Calculated properties

- ferroelectric sodium nitrite, -0.8% uniaxial strain along [001]: GLLB-SC calculated electronic band gap 4.56 eV; vs observed: unstrained NaNO2 (Imm2): optical gap 3.22 eV (77 K, optical absorption onset)
- Si2CGe (P-4m2), -1% biaxial strain in the (001) plane: WC calculated electronic band gap 0.00 eV